Simulation summary

Calculations on CaIr4P3 [P4/mmm] with r2SCAN yield an atomic volume of 15 A^3/atom. Calculations on Fe5Ga3 [Cmmm] with r2SCAN yield an atomic volume of 13 A^3/atom. With r2SCAN, we obtain for Ni3RhSe4 [P-43m] an atomic volume of 18 A^3/atom. With r2SCAN+rVV10, we obtain for SrLaI5 [P21/m] an atomic volume of 42 A^3/atom. With r2SCAN+rVV10, we obtain for C2H3N [P21/c] an atomic volume of 10 A^3/atom. Measurements on it find a volume of 11.06 Å³/atom (201 K, diffraction). With r2SCAN, we obtain for CsMn4As3 [P4/mmm] an atomic volume of 24 A^3/atom. Calculations on CaInGa [C2/m] with r2SCAN yield an atomic volume of 24 A^3/atom. With r2SCAN, we obtain for Pd5Zn2In [Pbam] an atomic volume of 15 A^3/atom. Calculations on LiPdF5 [C2/c] with r2SCAN yield an atomic volume of 13 A^3/atom. Calculations on Na3PmCl6 [R3] with r2SCAN+rVV10 yield an atomic volume of 26 A^3/atom. Calculations on TiNb2In2 [R-3m] with r2SCAN yield an atomic volume of 19 A^3/atom. Calculations on SrNi2Sn [P63/mmc] with r2SCAN yield an atomic volume of 22 A^3/atom. Calculations on K2Cr2TiSe6 [C2/m] with r2SCAN+rVV10 yield an atomic volume of 25 A^3/atom. With r2SCAN, we obtain for PdTa3S6 [P63/mcm] an atomic volume of 18 A^3/atom. With r2SCAN, we obtain for PbOsF6 [P-1] an atomic volume of 16 A^3/atom. With r2SCAN, we obtain for KNa9Tl3 [C2/m] an atomic volume of 34 A^3/atom.